compound, symmetry, theory, E_f [eV/atom], measured
Y₃Bi₂O, "P4/nmm, #129", r2SCAN, -1.8, -
RaHfN₂, "Pna2₁, #33", r2SCAN, -1.4, -
wolframite-type NiMoO₄, -, r2SCAN, -1.8, NiMoO4 (C2/m): formation enthalpy -251.3 kcal/mol (298 K)
CsSe₃S₃, "P1̄, #2", r2SCAN+rVV10, -0.3, -
CsTiO(OH)₃, "R3̄m, #166", HSEsol, -2.0, -
CoSb₃, "Pnnm, #58", r2SCAN, 0.0, "CoSb3 (Im-3): formation enthalpy -16 kcal/mol (single crystal, 298 K)"
BaCaTi2O6, Pmc21, r2SCAN, -3.4, -
Rh₂In₂Sn, "P4̄c2, #116", r2SCAN, -0.4, -
MgNi₇Si₄O₁₆, "R3̄m, #166", r2SCAN+U, -2.2, -
Pb₈Tb₁₈RuI₁₈, "P3̄m1, #164", r2SCAN+rVV10, -1.2, -
La12AuTa3O28, P2/m, r2SCANh, -3.4, -
antifluorite Rb₂Se, -, r2SCAN, -1.3, -
Co3PdTe4, P-42m, r2SCAN+rVV10, 0.0, -
HfTiO₄, "Pca2₁, #29", r2SCAN, -3.5, "HfTiO4 (orthorhombic alpha-PbO2 type, disordered, Pbcn): formation enthalpy -2034 kJ/mol (powder, 298 K, oxide-melt solution calorimetry with tabulated oxide enthalpies)"
Hf₂CI₂, "P3̄c1, #165", r2SCAN+rVV10, -1.0, -
In₂Se₃, "R3m, #160", rev-vdW-DF2, -0.5, "formation enthalpy -275.8 kJ/mol, or -0.5717 eV/atom (recommended value from an assessment of experiments)"